Calculated properties

When a thin (100)-oriented layer of ordered W₀.₅Mo₀.₅Si₂ (thickness ≈ 8 Å, indexed as {001} in the underlying tetragonal cell) is calculated with PBE, the work function is 4.48 eV.
We ran SCAN on the In₂SbBi (010) surface (P2₁/m) (9.7 Å slab) (remark: doubtful: it includes the strain energy of another functional's geometry) and found that its surface energy is 0.46 J/m2.
We ran PBE on the (0001) surface of hcp Cu (P63/mmc) (16.6 Å film) and found that its work function is 4.82 eV. As measured, Cu (Fm-3m) has a work function of 4.7 eV (approximate value, photoelectric).
We ran r2SCAN on marcasite iron disulphide (Pnnm) and found that its lattice constant a is 4.431 Å, its lattice constant b is 5.400 Å and its lattice constant c is 3.379 Å. In experiments on FeS2 (Pnnm), a = 4.445, b = 5.425, c = 3.386 Å (diffraction, on the paper's own axes).